{"formula": "RbLaF₄", "sg": "R3̄m", "case": "(0001) biaxial strain, ε = +0.8%", "xc": "optB88-vdW", "theoretical band gap [eV]": 6.30}
{"formula": "cubic BaF₂", "sg": "Fm3̄m", "xc": "PBEsol", "remark": "doubtful", "theoretical band gap [eV]": 6.74, "experimental value": "band gap 11.0 eV (cubic fluorite)"}
{"formula": "In2ScAlN4", "sg": "Cm", "case": "-2% uniaxial strain along [100]", "xc": "WC", "theoretical band gap [eV]": 1.39}
{"formula": "vacancy-ordered double perovskite Cs₂PtCl₆", "sg": "Fm3̄m", "xc": "PBEsol", "theoretical band gap [eV]": 1.96, "experimental value": "optical gap 2.16 eV (powder)"}
{"formula": "AgPdCuBi", "sg": "P3m1", "xc": "PBEsol", "theoretical band gap [eV]": 0.00}
{"formula": "Na₂AlBC₂", "sg": "P6̄m2", "xc": "MS2", "remark": "doubtful: so small a gap may close between the k-points", "theoretical band gap [eV]": 0.09}
{"formula": "ScV2N2Cl", "sg": "P-6m2", "xc": "PBEsol", "theoretical band gap [eV]": 0.00}
{"formula": "ordered SnSe₀.₅Te₀.₅", "sg": "R3̄m", "case": "at 6 GPa", "xc": "PBE", "theoretical band gap [eV]": 0.00}
{"formula": "Y3AlO6", "sg": "Cm", "xc": "HSE06@PBE", "theoretical band gap [eV]": 5.51}
{"formula": "RbLiSe", "sg": "F-43m", "xc": "SCAN", "theoretical band gap [eV]": 2.50}
{"formula": "ordered WS₀.₅Se₁.₅", "sg": "P3m1", "case": "-1% [11̄00] uniaxial strain", "xc": "GW (G0W0 from PBE)", "theoretical band gap [eV]": 1.25}
{"formula": "zinc-blende CdS", "xc": "PBE+D3(BJ)", "theoretical band gap [eV]": 1.13, "experimental value": "band gap 2.4 eV (zincblende, 300 K, direct)"}